At the r2SCAN level, orthorhombic HfBeO3 (Pnma) shows a calculated VBM–CBM gap of 5.0 eV.
At the r2SCANh level, trigonal UAl2O6 (P-31m) shows a calculated VBM–CBM gap of 2.6 eV.
According to HSE06, orthorhombic Al2InN3 (Cmc2_1) has a calculated VBM–CBM gap of 3.5 eV.
At the HSE06 level, cubic TaRbO3 shows a calculated VBM–CBM gap of 3.5 eV.
According to HSE06, monoclinic Zn2PSe2S (C2/m) has a calculated VBM–CBM gap of 1.4 eV.
At the HSE06 level, triclinic Hf3Lu4O12 (P-1) shows a calculated VBM–CBM gap of 6.1 eV.
According to HSE06, Mg2HfSn2Se8 (C2/m) has a calculated VBM–CBM gap of 0.7 eV.
Experiment gives RbF (Fm-3m) a band gap of 10.3 eV. At the DD-RSH-CAM with spin-orbit coupling level, hexagonal RbF (P6_3/mmc) shows a calculated VBM–CBM gap of 11.8 eV.
According to DD-r2SCANH with spin-orbit coupling, rhombohedral Al8Sc2Mg3Te8S10 (R-3m) has a calculated VBM–CBM gap of 3.2 eV.
According to r2SCAN, rhombohedral Ga4Co5Ge (R-3m) has a calculated VBM–CBM gap of 0.0 eV.
According to r2SCAN0, rhombohedral In8Sc7LaF48 (R-3) has a calculated VBM–CBM gap of 9.0 eV.
According to r2SCAN, tetragonal AlPt5Zr (P4/mmm) has a calculated VBM–CBM gap of 0.0 eV.
At the PBEsol level, trigonal Ge3Se5 (P-3m1) shows a calculated VBM–CBM gap of 0.0 eV.
According to HSE06, InAl2BO6 (Pnma) has a calculated VBM–CBM gap of 5.3 eV.
According to HSE06, tetragonal Mg19Cs2Te20 (P-4m2) has a calculated VBM–CBM gap of 2.4 eV.
At the r2SCANh level, monoclinic Ta3Sr11O18 (C2/c) shows a calculated VBM–CBM gap of 1.2 eV.
At the HSE06 level, orthorhombic NaSiNS (Pca2_1) shows a calculated VBM–CBM gap of 4.8 eV.
At the r2SCAN level, tetragonal PdRe3W3Ti3 (P4/mmm) shows a calculated VBM–CBM gap of 0.0 eV.
According to r2SCAN+rVV10, cubic antiperovskite Mg3AsN has a calculated VBM–CBM gap of 2.0 eV.
At the r2SCANh level, rhombohedral NdTlSe2 (R-3m) (remark: 4f levels left out) shows a calculated VBM–CBM gap of 1.9 eV.
According to r2SCAN, triclinic IrSnI5 (P-1) (non-spin-polarized) has a calculated VBM–CBM gap of 1.4 eV.
At the HSE06 level, rhombohedral In2As3P3 (R3m) shows a calculated VBM–CBM gap of 0.0 eV.
At the HSE06 level, Mg2Zn3TeS4 (P1) shows a calculated VBM–CBM gap of 3.3 eV.
According to HSE06, monoclinic Ga2CaO4 has a calculated VBM–CBM gap of 4.9 eV.
At the r2SCAN level, RePt2 (Immm) shows a calculated VBM–CBM gap of 0.0 eV.
At the r2SCAN level, hexagonal Zr2ScKO2N2 (P6_3mc) shows a calculated VBM–CBM gap of 0.0 eV.
According to HSE06+D3, Cu2AuPS4 (I-4) has a calculated VBM–CBM gap of 2.0 eV.
At the HSE06 level, calcium ferrite-type CaAl2O4 (Pnma) shows a calculated VBM–CBM gap of 6.8 eV.
According to HSE06, orthorhombic MgP2 (Pna2_1) has a calculated VBM–CBM gap of 2.0 eV.
According to r2SCAN, tetragonal AuPd2Y5 (P4/ncc) has a calculated VBM–CBM gap of 0.0 eV.
At the HSE06 level, monoclinic NbKN2 (C2/c) shows a calculated VBM–CBM gap of 3.1 eV.
When AlCuS2 (I-42d) is measured, the band gap is 3.49 eV (300 K, optical). According to an optimally tuned hybrid with spin-orbit coupling, chalcopyrite AlCuS2 has a calculated VBM–CBM gap of 3.5 eV.